We ran r2SCAN on Fe3HfN4 (R3m) and found that its E_form is -0.6 eV atom⁻¹.
When ordered Hf₀.₅Ti₀.₅O₂ (Cmmm) is calculated with r²SCANh, the magnetic moment is 0.0 μB/atom.
We ran r²SCAN+rVV10 on phosphoryl nitride (PON) (Pca2₁) and found that its V/N is 12 A^3/atom.
When BiVO4 (Amm2) is calculated with PBE, the V/N is 25 A^3/atom. As measured, BiVO4 (Pbcn) has a volume of 13.44 Å³/atom (diffraction).
We ran r2SCAN on La₂YTiO₆ (P2₁/c) and found that its theoretical minimum direct energy gap is 0.74 eV.
We ran r²SCAN+rVV10 on NaBaSb (P6̄2m) and found that its E_form is -1.1 eV atom⁻¹.
When KTiTaO₅ (P2₁/m) is calculated with r2SCAN, the compression modulus is 81 GPa.
We ran r2SCAN on Ti₂NiAl₃ (P6₃/mmc) and found that its theoretical energy gap is 0.0 eV.
We ran PBEsol on NaLaReH7 (P-421m) and found that its magnetic moment is 0.0 μB/atom.
When NaNbO₂F₂ (P2₁/c) is calculated with r2SCAN, the magnetic moment is 0.0 μB/atom.
We ran r²SCAN+rVV10 on CsPb₃(B₃O₆)(SO₄)₂ (P3m1) and found that its mass density is 5.06 g/cm³ and its atomisation energy per atom is 5.16 eV atom⁻¹.
When BaHg₂Sb₂ (Pnma) is calculated with r2SCAN, the V/N is 32 A^3/atom.